First-principles data

HSE06 gives scandium orthotantalate (I4<sub>1</sub>md, No. 109) a calculated smallest valence-to-conduction band gap at the same k-point of 5.123 eV.
HSE06 gives Hg2ZnSe3 (P3m1) (at 2 GPa) a calculated smallest valence-to-conduction band gap at the same k-point of 0.442 eV.
HSE06 predicts that Sr2Ge4Sb3As (Cm) has a calculated smallest valence-to-conduction band gap at the same k-point of 0.507 eV and a harmonic mean of the directional hole effective masses of 0.560 m_e.
HSE06 predicts that fergusonite lanthanum orthoniobate (-2.4% (001) biaxial strain) has a calculated smallest valence-to-conduction band gap at the same k-point of 5.372 eV. Measurements on unstrained LaNbO4 (monoclinic fergusonite, C2/c) find a band gap of 4.35 eV (powder, UV-vis diffuse reflectance).
HSE06 gives tetragonal hafnium dioxide (+3% uniaxial deformation along [001]) a calculated smallest valence-to-conduction band gap at the same k-point of 6.474 eV, a ΔE vs. the undeformed cell of 8.122 meV atom⁻¹ and a longitudinal stress in uniaxial tension (+) or compression (−) of 7.951 GPa. When unstrained HfO2 (monoclinic, P21/c) is measured, the smallest direct gap is 5.61 eV (powder, 300 K, diffuse reflectance).
PBEsol gives B<sub>2</sub>NP (P-4m2, No. 115) (+2.4% (110) biaxial strain) a calculated smallest valence-to-conduction band gap at the same k-point of 1.012 eV.
r2SCAN predicts that Al<sub>2</sub>B<sub>3</sub>N<sub>5</sub> (I-4m2, No. 119) (-2% (100) biaxial strain) has a calculated smallest valence-to-conduction band gap at the same k-point of 3.556 eV.
evGW0@r²SCAN gives tetragonal silicon(IV) sulfide (I-42d, No. 122) (-0.8% (001) biaxial strain) a calculated smallest valence-to-conduction band gap at the same k-point of 4.866 eV.
PBEsol gives Cs<sub>2</sub>PbZn<sub>2</sub>Te<sub>4</sub> (C2/m, No. 12) a calculated smallest valence-to-conduction band gap at the same k-point of 1.005 eV.
GW (G0W0 from r²SCAN) predicts that orthorhombic tin(II) selenide (Pnma, No. 62) (+1.6% uniaxial deformation along [100]) has a calculated smallest valence-to-conduction band gap at the same k-point of 1.409 eV. When unstrained SnSe (orthorhombic (GeS-type, Pnma)) is measured, the smallest direct gap is 1.07 eV (single crystal, 20 K, photoreflectance).
HSE06 gives stannite-type AZTS (+1% (001) biaxial strain) a calculated smallest valence-to-conduction band gap at the same k-point of 1.366 eV, a ΔE vs. the undeformed cell of 0.888 meV atom⁻¹ and a mean in-plane stress σ<sub>∥</sub> (positive = tensile) of 0.606 GPa.
HSE06 gives Mg<sub>5</sub>S<sub>4</sub>Te (I-4m2, No. 119) a calculated smallest valence-to-conduction band gap at the same k-point of 2.839 eV.
HSE06 gives silver lanthanum double molybdate (I-4, No. 82) (5 GPa) a calculated smallest valence-to-conduction band gap at the same k-point of 3.799 eV.
HSE06 predicts that Pb<sub>3</sub>Zn<sub>3</sub>Te<sub>5</sub>Se (Cm, No. 8) has a calculated smallest valence-to-conduction band gap at the same k-point of 1.061 eV.
r²SCAN0 gives AlBP<sub>2</sub> (P-4m2, No. 115) (with the lattice vectors of AlBAs<sub>2</sub>) a calculated smallest valence-to-conduction band gap at the same k-point of 2.442 eV.
rSCAN predicts that Ga<sub>4</sub>Al<sub>3</sub>PAs<sub>6</sub> (R3m, No. 160) (+3% [0001] uniaxial strain, lateral dimensions fixed) has a calculated smallest valence-to-conduction band gap at the same k-point of 1.087 eV.
HSE06 gives Ga<sub>3</sub>N<sub>2</sub>P (I-4m2, No. 119) a calculated smallest valence-to-conduction band gap at the same k-point of 0.865 eV.
DD-r²SCANH gives SrMg2Se3 (Immm) a calculated smallest valence-to-conduction band gap at the same k-point of 3.444 eV.
GLLB-SC gives wurtzite zinc(II) sulfide (P6<sub>3</sub>mc, No. 186) a calculated smallest valence-to-conduction band gap at the same k-point of 3.728 eV. As measured, it has a band gap of 3.91 eV (2H, 2 K, gap at Gamma).
AK13 gives Na2LiS3 (Cm) a calculated smallest valence-to-conduction band gap at the same k-point of 3.031 eV.
HSE06 predicts that MgY2F8 (C2/m) (+3% uniaxial strain along [010], other dimensions held) has a calculated smallest valence-to-conduction band gap at the same k-point of 9.477 eV.
HSE06 gives Ga3BP4 (R3m) (+1% uniaxial strain along [0001]) a calculated smallest valence-to-conduction band gap at the same k-point of 1.613 eV.
r2SCAN predicts that matlockite-type SrFBr (P4/nmm, No. 129) has a calculated smallest valence-to-conduction band gap at the same k-point of 5.834 eV.
B3PW91 gives Ba4TeSe3 (R-3m) a calculated smallest valence-to-conduction band gap at the same k-point of 3.213 eV.
mBEEF predicts that ScInF4 (C2/c) has a calculated smallest valence-to-conduction band gap at the same k-point of 3.095 eV.
B3PW91 predicts that InAlPSb (Pmm2, No. 25) (0.5 GPa) has a calculated smallest valence-to-conduction band gap at the same k-point of 1.272 eV.
HSE06 predicts that KNa2Au3SbAs (R3m) has a calculated smallest valence-to-conduction band gap at the same k-point of 0.890 eV.
HSE06 gives CsRbTe (F-43m) a calculated smallest valence-to-conduction band gap at the same k-point of 2.908 eV.
DD-RSH-CAM gives Sr2Sb2O2S3 (C2/m) (-1.2% biaxial strain in the (001) plane) a calculated smallest valence-to-conduction band gap at the same k-point of 1.906 eV. In experiments on unstrained Sr2Sb2O2S3 (P21/c), the band gap is 2.44 eV (powder, diffuse reflectance).
HISS gives CO2 (R-3c) (at 1 GPa) a calculated smallest valence-to-conduction band gap at the same k-point of 9.730 eV.
HSE06 predicts that Lu<sub>3</sub>InS<sub>6</sub> (R3, No. 146) (with the lattice vectors of Y<sub>3</sub>InS<sub>6</sub>) has a calculated smallest valence-to-conduction band gap at the same k-point of 3.013 eV.
HSE06 gives Ba<sub>4</sub>SSe<sub>3</sub> (R-3m, No. 166) a calculated smallest valence-to-conduction band gap at the same k-point of 3.124 eV.